Crystal  Space group  Case  Theory  Remark  Top optical phonon [cm⁻¹]  measured
Hg6Zn2SeSTe6  R3m  -  Stillinger-Weber (force field)  without LO-TO splitting  378  -
Mg2HfZrO6 (magnesium hafnium zirconium oxide)  P4/mmm  -  MACE-MPA-0 (machine-learned potential)  without LO-TO splitting  838  -
AlVAs2Br2  I-4m2  -  MACE-MPA-0 (machine-learned potential)  without LO-TO splitting  294  -
FeNiBi2  Cmmm  -  MACE-MPA-0 (machine-learned potential)  without LO-TO splitting  171  -
NaSrSn2O6  Cmmm  -  MACE-MPA-0 (machine-learned potential)  without LO-TO splitting  615  -
trigonal Te  -  biaxial ε∥ = +2%, (0001) plane  PBE+D4  without LO-TO splitting  129  unstrained Te (P3221): highest zone-centre phonon 141 cm⁻¹ (Raman at room temperature)
SnSi2C3  Imm2  -  PET-OMAD-S (machine-learned potential)  without LO-TO splitting  873  -
NbB2  P6/mmm  on the lattice of ZrB2  PET-OMAD-S (machine-learned potential)  without LO-TO splitting  687  -
NiSi2  Fm-3m  -2% biaxial strain in the (111) plane  GGA-PBE  without LO-TO splitting  336  -
hexagonal InN  -  under biaxial strain of +2.4% in the (0001) plane, other dimensions fixed  GGA-PBEsol  without LO-TO splitting  517  InN (F-43m): highest zone-centre phonon 457 cm⁻¹ (film, Raman scattering)
RbTlSnF6 (rubidium thallium tin fluoride)  P3m1  -  SevenNet-0 (machine-learned potential)  without LO-TO splitting  517  -
CaB6 (calcium boride)  Pm-3m  -  r²SCAN  doubtful: differences from other cells or methods may come from unequal k-meshes, smearings or other settings; without LO-TO splitting  1274  highest zone-centre phonon 1291 cm⁻¹ (13 K, Raman scattering)
In6Sb5Bi  P-4m2  -  GGA-PBE  without LO-TO splitting  170  -
intermetallic WNiAl2  Fm-3m  -  GGA-PBE  without LO-TO splitting  299  -
zinc-blende GaSb  F-43m  +1.6% uniaxial strain along [001], other dimensions held  GGA-PBEsol  without LO-TO splitting  218  GaSb (F-43m): highest zone-centre phonon 226 cm⁻¹ (by Raman scattering, on a bulk sample)
ordered Sn0.5Si0.5O2  F-43m  -  SevenNet-0+D3(BJ) (machine-learned potential)  without LO-TO splitting  1056  -